Computed values

Calculations on LaBiO2Se (P2_1/m) (+1.5% uniaxial strain along [001]) with DFT (r2SCAN) yield a softest optical mode frequency at q = 0 (negative if unstable) of 60.28 1/cm, an ε∞ (isotropic average) of 6.519 and an isotropically averaged refractive index n(λ → ∞) of 2.553.
With r2SCAN-L, we obtain for SbAsN6 (R3) (remark: doubtful) a me* of 0.96 m0.
Calculations on La2YAlN (lanthanum yttrium aluminum nitride) (P4/mmm) with DFT (r2SCAN) (remark: doubtful: the cell and its end members may not have kept one structure) yield a ΔE_mix vs. Pm-3m La3AlN and Pm-3m Y3AlN of 37.75 meV atom⁻¹.
Calculations on SmRh3C (samarium rhodium carbide) (Pm-3m) with DFT (PBEsol) yield a magnetic moment per atom of 1.0 μ_B/atom.
Calculations on Ba2CdO3 (barium cadmium oxide) (C2/c) with r2SCAN+D3(BJ) yield an ε∞ (isotropic average) of 4.150 and an isotropically averaged refractive index n(λ → ∞) of 2.037.
Calculations on intermetallic PdCd (Pm-3m) with DFT (PBEsol) (remark: without LO-TO splitting) yield a highest phonon wavenumber at q = 0 (without LO–TO splitting) of 172 1/cm.
With PET-OMAD-S (machine-learned potential), we obtain for zinc-blende MgSe (F-43m) (+2.4% biaxial strain in the (001) plane) a strain energy per atom of 2.453 meV atom⁻¹ and a mean biaxial stress (tension positive) of 0.671 GPa.
With MACE-MPA-0+D3(BJ) (machine-learned potential), we obtain for chalcopyrite CdSnAs2 (I-42d) (+1.6% biaxial strain in the (110) plane) a strain energy per atom of 3.333 meV atom⁻¹ and a mean biaxial stress (tension positive) of 1.179 GPa.
With HSE12s, we obtain for AgCuZnGeTe4 (I-4) (+1.5% biaxial strain in the (001) plane) a strain energy per atom of 2.351 meV atom⁻¹ and a mean biaxial stress (tension positive) of 0.845 GPa.
With DFT-LDA, we obtain for intermetallic AgCu2Ti (I-4m2) an average DOS within approximately ±0.2 eV of the Fermi level of 0.827 states/eV per atom and a mean Fermi speed of 2.774 10⁵ m/s.
Calculations on Ca4TeSeF4 (Cmmm) (+3% biaxial strain in the (001) plane, other dimensions held) with DFT (PBEsol) (remark: without LO-TO splitting) yield a highest phonon wavenumber at q = 0 (without LO–TO splitting) of 353 1/cm.
Calculations on Cu5Ga (Cmmm) (+1% biaxial strain in the (001) plane) with hybrid DFT (HSE06) yield a computed energy gap of 0.0 eV.
With GFN1-xTB (tight binding), we obtain for Sn3Ge4C (P3m1) (at 3 GPa) a softest optical mode frequency at q = 0 (negative if unstable) of -35.61 1/cm.
With DFT (r2SCAN), we obtain for LiScPtSi (F-43m) a V/N of 15 Å3/atom.
With hybrid DFT (HSE06), we obtain for intermetallic Rb2AuBi (Cmcm) (on the lattice of Rb2AgBi) a mean NN distance of 3.276 angstrom and an average of the 2 shortest interatomic distances from the Au site of 2.760 angstrom.
With hybrid DFT (HSE06), we obtain for In3GaP4 (indium gallium phosphide) (Pm) a computed direct band gap of 1.431 eV. In the lab, In0.75Ga0.25P (P63mc) shows a band gap of 1.6 eV (nanostructure, 10 K, photoluminescence assigned to band-to-band emission).
With PET-MAD-S 1.6 (machine-learned potential), we obtain for NaRbKAs (sodium rubidium potassium arsenide) (F-43m) a ΔHf of -0.3 eV atom⁻¹.
With DFT-LDA, we obtain for TaNbGe (tantalum niobium germanide) (Fmmm) a V/N of 16 Å3/atom.
With PET-OMat-S (machine-learned potential), we obtain for AuInSn (P63mc) a C44 of 10.99 GPa, a VRH Poisson's ratio of 0.425, a longitudinal sound speed in the polycrystalline material of 2.465 km/s, a S-wave velocity of the polycrystalline material of 0.892 km/s and a Debye temperature (elastic) of 102.5 K.
With HSE06+BSE, we obtain for HfSn3O8 (hafnium tin oxide) (P-4m2) (-1.5% uniaxial strain along [001]) a refractive index n at 589 nm with electron-hole interaction of 1.966.
Calculations on Hf3MoW2N6 (hafnium molybdenum tungsten nitride) (R32) with r2SCAN+SOC yield a V/N of 13 Å3/atom.
With hybrid DFT (HSE06), we obtain for ScInAl2N4 (P-4m2) a computed energy gap of 3.1 eV.
Calculations on Pb4MgS5 (lead magnesium sulfide) (R-3m) with DFT (r2SCAN) yield a computed direct band gap of 0.927 eV.
Calculations on Sn3S2I2 (C2/m) with PET-MAD-S 1.6 (machine-learned potential) yield a VRH shear modulus G of 10.72 GPa, an E_VRH of 26.84 GPa, an ω_max(Γ) of the simulation cell of 246.5 1/cm, a VRH Poisson's ratio of 0.253, a longitudinal sound speed in the polycrystalline material of 2.634 km/s and a S-wave velocity of the polycrystalline material of 1.516 km/s.